Computed values

| formula | symmetry | functional | remark | ΔHf [eV atom⁻¹] | experimental value |
|---|---|---|---|---|---|
| GeSc2Si | Amm2 | DFT-r2SCAN | - | -0.89 | - |
| CdHgSeS | Cc | WC | doubtful: it includes the strain energy of another functional's geometry | -0.40 | - |
| CuNiSn4 | R-3m | DFT-r2SCAN | - | -0.02 | - |
| Cu3GeSr2 | R-3m | DFT-PBEsol | - | -0.10 | - |
| GaInTi4 | P-6m2 | DFT-HSE06 | - | -0.27 | - |
| CoSiTi4 | I422 | DFT-HSE06 | doubtful: it includes the strain energy of another functional's geometry | -0.31 | - |
| BaFeLa2 | R3m | DFT-PBEsol | - | 0.16 | - |
| AgMgPt6 | Fm-3m | DFT-PBEsol | - | -0.26 | - |
| Cd4MgS5 | I-4m2 | DFT (LDA) | - | -0.84 | - |
| ClTe | C2/m | r2SCAN+D3(BJ) | - | -0.48 | - |
| AlIr | P3m1 | DFT-PBEsol | - | -0.39 | AlIr (Pm-3m): formation enthalpy = -185.5 kJ/mol, or -0.9613 eV/atom (powder, direct synthesis calorimetry) |
| Cu2NbTi | P4/mmm | DFT-PBEsol | - | 0.00 | - |
| BaCaO8Y4 | F-43m | DFT-HSE06 | - | -3.50 | - |
| GeTiZr | Pmm2 | DFT-HSE06 | doubtful: it includes the strain energy of another functional's geometry | -0.64 | - |
| Ag2ZnCl4 | I-42m | DFT (LDA) | doubtful: it includes the strain energy of another functional's geometry | -0.80 | - |
| Li2AlF5 | P4/mmm | DFT-PBEsol | - | -3.02 | - |